Simulation summary

KMgAs (P4/nmm, #129) | Boltzmann equation in r²SCAN | coherence fraction κ$_{C}$/(κ$_{P}$ + κ$_{C}$) at 300 K from r2SCAN BTE calculations 1.81 % | ratio of largest to smallest principal lattice thermal conductivity at 300 K from the phonon Boltzmann equation at the r²SCAN level 3.06 | 300 K lattice thermal conductivity (LTC) in the lowest-κ direction from r2SCAN Boltzmann transport calculations 1.88 W m⁻¹ K⁻¹ | average relative linewidth ⟨Γ/ω⟩ at 300 K from the r2SCAN phonon Boltzmann equation 1.39 % | average lattice thermal conductivity at 300 K (r2SCAN) 4.47 W m⁻¹ K⁻¹
zircon-type YAsO4 (I41/amd) | Boltzmann equation in r²SCAN | coherence fraction κ$_{C}$/(κ$_{P}$ + κ$_{C}$) at 300 K from r2SCAN BTE calculations 3.33 % | ratio of largest to smallest principal lattice thermal conductivity at 300 K from the phonon Boltzmann equation at the r²SCAN level 1.62 | 300 K lattice thermal conductivity (LTC) in the lowest-κ direction from r2SCAN Boltzmann transport calculations 11.11 W m⁻¹ K⁻¹ | average relative linewidth ⟨Γ/ω⟩ at 300 K from the r2SCAN phonon Boltzmann equation 1.23 % | r2SCAN BTE lattice thermal conductivity at 300 K, averaged over x, y and z 13.40 W m⁻¹ K⁻¹
Zn$_{4}$Se$_{3}$S (R3m, #160) | Boltzmann equation in r²SCAN | coherence fraction κ$_{C}$/(κ$_{P}$ + κ$_{C}$) at 300 K from r2SCAN BTE calculations 2.00 % | ratio of largest to smallest principal lattice thermal conductivity at 300 K from the phonon Boltzmann equation at the r²SCAN level 1.12 | 300 K lattice thermal conductivity (LTC) in the lowest-κ direction from r2SCAN Boltzmann transport calculations 14.35 W m⁻¹ K⁻¹ | mean fractional phonon linewidth ⟨Γ/ω⟩ at T = 300 K from r²SCAN 1.4 % | r2SCAN BTE lattice thermal conductivity at 300 K, averaged over x, y and z 15.46 W m⁻¹ K⁻¹
Zn2Si2SbAs3 (C2) | Boltzmann equation in r²SCAN | coherence fraction κ$_{C}$/(κ$_{P}$ + κ$_{C}$) at 300 K from r2SCAN BTE calculations 0.42 % | ratio of largest to smallest principal lattice thermal conductivity at 300 K from the phonon Boltzmann equation at the r²SCAN level 1.11 | 300 K lattice thermal conductivity (LTC) in the lowest-κ direction from r2SCAN Boltzmann transport calculations 15.78 W m⁻¹ K⁻¹ | average relative linewidth ⟨Γ/ω⟩ at 300 K from the r2SCAN phonon Boltzmann equation 0.54 % | r2SCAN BTE lattice thermal conductivity at 300 K, averaged over x, y and z 16.55 W m⁻¹ K⁻¹
SrLaInO$_{4}$ (Pca2$_{1}$, #29) | Boltzmann equation in r²SCAN | coherence fraction κ$_{C}$/(κ$_{P}$ + κ$_{C}$) at 300 K from r2SCAN BTE calculations 15.85 % | ratio of largest to smallest principal lattice thermal conductivity at 300 K from the phonon Boltzmann equation at the r²SCAN level 1.31 | κ$_{lat}$ along the lowest-conductivity axis (T = 300 K, r²SCAN) 2.70 W m⁻¹ K⁻¹ | average relative linewidth ⟨Γ/ω⟩ at 300 K from the r2SCAN phonon Boltzmann equation 3.55 % | r2SCAN BTE lattice thermal conductivity at 300 K, averaged over x, y and z 3.18 W m⁻¹ K⁻¹
chalcopyrite LiInTe2 (I-42d) | Boltzmann equation in r²SCAN+rVV10 | coherence fraction κ$_{C}$/(κ$_{P}$ + κ$_{C}$) at 300 K from r2SCAN BTE calculations 1.54 % | maximum-to-minimum directional phonon thermal conductivity ratio at 300 K from vdW-corrected r²SCAN 1.33 | lattice thermal conductivity along the least conductive direction at 300 K (dispersion-corrected r2SCAN) 3.99 W m⁻¹ K⁻¹ | average frequency-normalised phonon broadening at 300 K from r2SCAN including dispersion interactions 1.3 % | r2SCAN BTE lattice thermal conductivity at 300 K, averaged over x, y and z 4.43 W m⁻¹ K⁻¹
Bi$_{2}$SiO$_{5}$ (Cmc2$_{1}$, #36) | Boltzmann equation in r²SCAN | coherence fraction κ$_{C}$/(κ$_{P}$ + κ$_{C}$) at 300 K from r2SCAN BTE calculations 22.74 % | ratio of largest to smallest principal lattice thermal conductivity at 300 K from the phonon Boltzmann equation at the r²SCAN level 3.03 | 300 K lattice thermal conductivity (LTC) in the lowest-κ direction from r2SCAN Boltzmann transport calculations 1.06 W m⁻¹ K⁻¹ | average relative linewidth ⟨Γ/ω⟩ at 300 K from the r2SCAN phonon Boltzmann equation 4.21 % | average lattice thermal conductivity at 300 K (r2SCAN) 2 W m⁻¹ K⁻¹
zircon-type TiSiO$_{4}$ | Boltzmann equation in r²SCAN | coherence fraction κ$_{C}$/(κ$_{P}$ + κ$_{C}$) at 300 K from r2SCAN BTE calculations 8.82 % | lattice thermal conductivity anisotropy κ$_{max}$/κ$_{min}$ at 300 K (r2SCAN) 1.19 | κ$_{lat}$ along the lowest-conductivity axis (T = 300 K, r²SCAN) 7.95 W m⁻¹ K⁻¹ | mean fractional phonon linewidth ⟨Γ/ω⟩ at T = 300 K from r²SCAN 2.0 % | r2SCAN BTE lattice thermal conductivity at 300 K, averaged over x, y and z 8.94 W m⁻¹ K⁻¹
MgCN$_{2}$ (R$\bar{3}$m, #166) | Boltzmann equation in r²SCAN | coherence fraction κ$_{C}$/(κ$_{P}$ + κ$_{C}$) at 300 K from r2SCAN BTE calculations 1.05 % | ratio of largest to smallest principal lattice thermal conductivity at 300 K from the phonon Boltzmann equation at the r²SCAN level 1.17 | 300 K lattice thermal conductivity (LTC) in the lowest-κ direction from r2SCAN Boltzmann transport calculations 22.89 W m⁻¹ K⁻¹ | average relative linewidth ⟨Γ/ω⟩ at 300 K from the r2SCAN phonon Boltzmann equation 1.11 % | r2SCAN BTE lattice thermal conductivity at 300 K, averaged over x, y and z 24.19 W m⁻¹ K⁻¹
Ba2PrOsO6 (C2/m) | Boltzmann equation in r²SCAN | coherence fraction κ$_{C}$/(κ$_{P}$ + κ$_{C}$) at 300 K from r2SCAN BTE calculations 16.34 % | average relative linewidth ⟨Γ/ω⟩ at 300 K from the r2SCAN phonon Boltzmann equation 3.41 %
K$_{3}$SbSe$_{4}$ (R3c, #161) | Boltzmann equation in r²SCAN+rVV10 | coherence fraction κ$_{C}$/(κ$_{P}$ + κ$_{C}$) at 300 K from r2SCAN BTE calculations 47.98 % | ratio of largest to smallest principal lattice thermal conductivity at 300 K from the phonon Boltzmann equation at the r²SCAN level 1.10 | lattice thermal conductivity along the least conductive direction at 300 K (dispersion-corrected r2SCAN) 0.317 W m⁻¹ K⁻¹ | average relative linewidth ⟨Γ/ω⟩ at 300 K from the r2SCAN phonon Boltzmann equation 6.55 % | r2SCAN BTE lattice thermal conductivity at 300 K, averaged over x, y and z 0.34 W m⁻¹ K⁻¹
α-cristobalite GeO$_{2}$ (P4$_{1}$2$_{1}$2, #92) | Boltzmann equation in r²SCAN | coherence fraction κ$_{C}$/(κ$_{P}$ + κ$_{C}$) at 300 K from r2SCAN BTE calculations 5.83 % | ratio of largest to smallest principal lattice thermal conductivity at 300 K from the phonon Boltzmann equation at the r²SCAN level 1.66 | 300 K lattice thermal conductivity (LTC) in the lowest-κ direction from r2SCAN Boltzmann transport calculations 5.32 W m⁻¹ K⁻¹ | average relative linewidth ⟨Γ/ω⟩ at 300 K from the r2SCAN phonon Boltzmann equation 1.99 % | r2SCAN BTE lattice thermal conductivity at 300 K, averaged over x, y and z 6.48 W m⁻¹ K⁻¹ | average lattice thermal conductivity at 300 K for a grain size of 20 nm (r2SCAN) 3.35 W m⁻¹ K⁻¹ [experimental value: GeO2 (P42/mnm): thermal conductivity 52.9 W/(m K) (film, 1100 nm, along c, 300 K, time-domain thermoreflectance)]
LiBaSb (P6$_{3}$/mmc, #194) | Boltzmann equation in r²SCAN+rVV10 | coherence fraction κ$_{C}$/(κ$_{P}$ + κ$_{C}$) at 300 K from r2SCAN BTE calculations 1.28 % | ratio of largest to smallest principal lattice thermal conductivity at 300 K from the phonon Boltzmann equation at the r²SCAN level 1.11 | 300 K lattice thermal conductivity (LTC) in the lowest-κ direction from r2SCAN Boltzmann transport calculations 3.49 W m⁻¹ K⁻¹ | average relative linewidth ⟨Γ/ω⟩ at 300 K from the r2SCAN phonon Boltzmann equation 0.79 % | mean phonon thermal conductivity κ$_{ph}$ at 300 K calculated using r2SCAN with van der Waals corrections 3.76 W m⁻¹ K⁻¹
In$_{6}$Se$_{7}$ (P2$_{1}$/m, #11) | Boltzmann equation in r²SCAN+rVV10 | coherence fraction κ$_{C}$/(κ$_{P}$ + κ$_{C}$) at 300 K from r2SCAN BTE calculations 42.27 % | average frequency-normalised phonon broadening at 300 K from r2SCAN including dispersion interactions 5.7 %
dehydroxylated pyrophyllite (Al2Si4O11) (P-1) | Boltzmann equation in r²SCAN+rVV10 | coherence fraction κ$_{C}$/(κ$_{P}$ + κ$_{C}$) at 300 K from r2SCAN BTE calculations 8.00 % | ratio of largest to smallest principal lattice thermal conductivity at 300 K from the phonon Boltzmann equation at the r²SCAN level 7.75 | 300 K lattice thermal conductivity (LTC) in the lowest-κ direction from r2SCAN Boltzmann transport calculations 1.56 W m⁻¹ K⁻¹ | average relative linewidth ⟨Γ/ω⟩ at 300 K from the r2SCAN phonon Boltzmann equation 2.50 % | mean phonon thermal conductivity κ$_{ph}$ at 300 K calculated using r2SCAN with van der Waals corrections 7.72 W m⁻¹ K⁻¹
Ca$_{3}$(BO$_{3}$)P (P6$_{3}$/mmc, #194) | Boltzmann equation in r²SCAN | coherence fraction κ$_{C}$/(κ$_{P}$ + κ$_{C}$) at 300 K from r2SCAN BTE calculations 9.88 % | lattice thermal conductivity anisotropy κ$_{max}$/κ$_{min}$ at 300 K (r2SCAN) 1.14 | κ$_{lat}$ along the lowest-conductivity axis (T = 300 K, r²SCAN) 3.19 W m⁻¹ K⁻¹ | mean fractional phonon linewidth ⟨Γ/ω⟩ at T = 300 K from r²SCAN 2.5 % | r2SCAN BTE lattice thermal conductivity at 300 K, averaged over x, y and z 3.34 W m⁻¹ K⁻¹
Mg$_{2}$SnGeP$_{4}$ (I$\bar{4}$, #82) | Boltzmann equation in r²SCAN | coherence fraction κ$_{C}$/(κ$_{P}$ + κ$_{C}$) at 300 K from r2SCAN BTE calculations 1.00 % | ratio of largest to smallest principal lattice thermal conductivity at 300 K from the phonon Boltzmann equation at the r²SCAN level 1.09 | 300 K lattice thermal conductivity (LTC) in the lowest-κ direction from r2SCAN Boltzmann transport calculations 17.55 W m⁻¹ K⁻¹ | average relative linewidth ⟨Γ/ω⟩ at 300 K from the r2SCAN phonon Boltzmann equation 0.70 % | r2SCAN BTE lattice thermal conductivity at 300 K, averaged over x, y and z 18.10 W m⁻¹ K⁻¹
CaTe$_{2}$O$_{5}$ (P2$_{1}$/c, #14) | Boltzmann equation in r²SCAN | coherence fraction κ$_{C}$/(κ$_{P}$ + κ$_{C}$) at 300 K from r2SCAN BTE calculations 29.68 % | ratio of largest to smallest principal lattice thermal conductivity at 300 K from the phonon Boltzmann equation at the r²SCAN level 1.74 | 300 K lattice thermal conductivity (LTC) in the lowest-κ direction from r2SCAN Boltzmann transport calculations 1.06 W m⁻¹ K⁻¹ | average relative linewidth ⟨Γ/ω⟩ at 300 K from the r2SCAN phonon Boltzmann equation 4.42 % | average lattice thermal conductivity at 300 K (r2SCAN) 1.35 W m⁻¹ K⁻¹
beta-HgCrO$_{4}$ | Boltzmann equation in r²SCAN | coherence fraction κ$_{C}$/(κ$_{P}$ + κ$_{C}$) at 300 K from r2SCAN BTE calculations 26.11 % | ratio of largest to smallest principal lattice thermal conductivity at 300 K from the phonon Boltzmann equation at the r²SCAN level 1.83 | κ$_{lat}$ along the lowest-conductivity axis (T = 300 K, r²SCAN) 1.12 W m⁻¹ K⁻¹ | average relative linewidth ⟨Γ/ω⟩ at 300 K from the r2SCAN phonon Boltzmann equation 7.65 % | r2SCAN BTE lattice thermal conductivity at 300 K, averaged over x, y and z 1.48 W m⁻¹ K⁻¹
t-ZrO$_{2}$ | Boltzmann equation in r²SCAN | coherence fraction κ$_{C}$/(κ$_{P}$ + κ$_{C}$) at 300 K from r2SCAN BTE calculations 9.72 % | ratio of largest to smallest principal lattice thermal conductivity at 300 K from the phonon Boltzmann equation at the r²SCAN level 1.40 | 300 K lattice thermal conductivity (LTC) in the lowest-κ direction from r2SCAN Boltzmann transport calculations 3.93 W m⁻¹ K⁻¹ | average relative linewidth ⟨Γ/ω⟩ at 300 K from the r2SCAN phonon Boltzmann equation 5.54 % | average lattice thermal conductivity at 300 K (r2SCAN) 4.97 W m⁻¹ K⁻¹ [experimental value: thermal conductivity 2.5 W/(m K) (tetragonal, ceramic, 293 K, Y2O3-stabilised (Y-TZP))]
HgZn3Te4 (Pmn21) | Boltzmann equation in r²SCAN | coherence fraction κ$_{C}$/(κ$_{P}$ + κ$_{C}$) at 300 K from r2SCAN BTE calculations 4.00 % | lattice thermal conductivity anisotropy κ$_{max}$/κ$_{min}$ at 300 K (r2SCAN) 1.39 | κ$_{lat}$ along the lowest-conductivity axis (T = 300 K, r²SCAN) 2.13 W m⁻¹ K⁻¹ | mean fractional phonon linewidth ⟨Γ/ω⟩ at T = 300 K from r²SCAN 1.6 % | r2SCAN BTE lattice thermal conductivity at 300 K, averaged over x, y and z 2.54 W m⁻¹ K⁻¹
BaAgP (P63/mmc) | Boltzmann equation in r²SCAN+rVV10 | coherence fraction κ$_{C}$/(κ$_{P}$ + κ$_{C}$) at 300 K from r2SCAN BTE calculations 2.06 % | ratio of largest to smallest principal lattice thermal conductivity at 300 K from the phonon Boltzmann equation at the r²SCAN level 1.02 | 300 K lattice thermal conductivity (LTC) in the lowest-κ direction from r2SCAN Boltzmann transport calculations 4.25 W m⁻¹ K⁻¹ | average relative linewidth ⟨Γ/ω⟩ at 300 K from the r2SCAN phonon Boltzmann equation 1.26 % | r2SCAN BTE lattice thermal conductivity at 300 K, averaged over x, y and z 4.28 W m⁻¹ K⁻¹
ZrTeS (P3m1, #156) | Boltzmann equation in r²SCAN+rVV10 | coherence fraction κ$_{C}$/(κ$_{P}$ + κ$_{C}$) at 300 K from r2SCAN BTE calculations 0.00 % | average relative linewidth ⟨Γ/ω⟩ at 300 K from the r2SCAN phonon Boltzmann equation 1.20 %
Cd2SnO4 (Pbam) | Boltzmann equation in r²SCAN | coherence fraction κ$_{C}$/(κ$_{P}$ + κ$_{C}$) at 300 K from r2SCAN BTE calculations 6.00 % | ratio of largest to smallest principal lattice thermal conductivity at 300 K from the phonon Boltzmann equation at the r²SCAN level 1.78 | 300 K lattice thermal conductivity (LTC) in the lowest-κ direction from r2SCAN Boltzmann transport calculations 5.35 W m⁻¹ K⁻¹ | average relative linewidth ⟨Γ/ω⟩ at 300 K from the r2SCAN phonon Boltzmann equation 2.90 % | r2SCAN BTE lattice thermal conductivity at 300 K, averaged over x, y and z 6.99 W m⁻¹ K⁻¹